When Ti7IrSi8 (space group Pm, #6) is calculated with MACE-MPA-0 (machine-learned potential), the formation energy is -0.70 eV per atom. We ran GGA-PBE on Ba2SnTiO6 (space group Fm-3m, #225) and found that its formation energy is -2.64 eV per atom. We ran GGA-PBE on rock-salt YTe (space group Fm-3m) and found that its formation energy is -1.31 eV per atom. We ran PW91 on CdTiP2 (space group R3m) (remark: doubtful: it includes the strain energy of another functional's geometry) and found that its formation energy is -0.28 eV per atom. When TiNb2CN2 (space group P3m1, #156) is calculated with GGA-PBEsol, the formation energy is -1.22 eV per atom. When bulk Janus 3R-MoSSe is calculated with GGA-PBE (remark: doubtful: it includes the strain energy of another functional's geometry), the formation energy is -0.75 eV per atom. When Sn6GeSi9 (space group R3m) is calculated with PET-MAD-S 1.6 (machine-learned potential), the formation energy is 0.14 eV per atom. We ran vdW-DF-C09 on tungsten dioxide (space group P21/c, #14) and found that its formation energy is -1.93 eV per atom. In the lab, it shows a formation enthalpy of -589.5 kJ/mol (monoclinic, 298 K). We ran PET-OMat-S (machine-learned potential) on In6P5As (space group Pmm2) and found that its formation energy is -0.23 eV per atom. We ran GGA-PBE on WTiC2 (space group P-6m2, #187) and found that its formation energy is -0.39 eV per atom. When Mg2PI (space group P3m1, #156) is calculated with GGA-PBEsol, the formation energy is -0.66 eV per atom. We ran PBE+U on Ag4MnAuO5 (space group Cmcm, #63) and found that its formation energy is -0.66 eV per atom. When AgCuAl4 (space group I422, #97) is calculated with MACE-MPA-0 (machine-learned potential), the formation energy is -0.02 eV per atom. When V2WGe6 (space group C222) is calculated with PET-MAD-S 1.6 (machine-learned potential), the formation energy is -0.04 eV per atom. When Al3As2Sb (space group P3m1, #156) is calculated with PET-OMAD-S (machine-learned potential), the formation energy is -0.30 eV per atom. When Al2Ga2SiO8 (space group C2/m, #12) is calculated with GGA-PBE, the formation energy is -2.47 eV per atom. We ran GGA-PBE on cubic potassium aluminate (remark: doubtful: it includes the strain energy of another functional's geometry) and found that its formation energy is -2.51 eV per atom. In the lab, KAlO2 (Pbca) shows a formation enthalpy of -1141 kJ/mol (298 K). We ran GGA-PBE on ordered HgS0.5Se0.5 (space group P3m1, #156) and found that its formation energy is -0.15 eV per atom. When Ga2AlN3 (space group P3m1, #156) (P3m1 ordering, 33% unlike pairs) is calculated with SCAN (remark: doubtful: it includes the strain energy of another functional's geometry), the formation energy is -0.91 eV per atom. We ran LDA on ReSSe (space group P63mc) (remark: doubtful: it includes the strain energy of another functional's geometry) and found that its formation energy is -0.30 eV per atom. When NbReS3Se (space group P3m1, #156) is calculated with MACE-MPA-0 (machine-learned potential) (remark: doubtful: it includes the strain energy of another functional's geometry), the formation energy is -0.58 eV per atom. We ran PET-OMat-S (machine-learned potential) on BaAl4 (space group I4/mmm, #139) and found that its formation energy is -0.24 eV per atom. When BaAl4 (I4/mmm) is measured, the formation enthalpy is -28 kcal/mol, or -0.243 eV/atom (298 K). We ran GGA-PBE on GaAlO3 (space group Cm) (remark: doubtful: it includes the strain energy of another functional's geometry) and found that its formation energy is -2.33 eV per atom. We ran GGA-PBE on Ho2Ni12P7 (space group P-6, #174) and found that its formation energy is -0.78 eV per atom. When Pd2NCl (space group P42, #77) is calculated with GGA-PBE, the formation energy is 0.33 eV per atom. We ran LDA on PtFe (space group Pm-3m, #221) (remark: not the ground state) and found that its formation energy is 0.06 eV per atom. As measured, PtFe (P4/mmm) has a formation enthalpy of -46 kJ/mol (high-temperature direct synthesis calorimetry). We ran WC on L12 Ag3Au (space group Pm-3m, #221) and found that its formation energy is -0.04 eV per atom. When In4SbAs3 (space group P-43m) is calculated with GGA-PBE, the formation energy is -0.21 eV per atom. When SnSi2O6 (space group C222, #21) is calculated with SevenNet-l3i5 (machine-learned potential), the formation energy is -2.27 eV per atom. When LaB6 (space group Pm-3m) is calculated with LDA, the formation energy is -0.57 eV per atom. In the lab, LaB6 (Pm-3m) shows a formation enthalpy of -400.4 kJ/mol, or -0.5928 eV/atom (298 K, solution calorimetry in Pt). When Ba3AsSb (space group Pm-3m, #221) is calculated with SevenNet-0 (machine-learned potential), the formation energy is -0.88 eV per atom. When NbTiV2O8 (space group Imm2) is calculated with PW91 (remark: doubtful: it includes the strain energy of another functional's geometry), the formation energy is -2.67 eV per atom.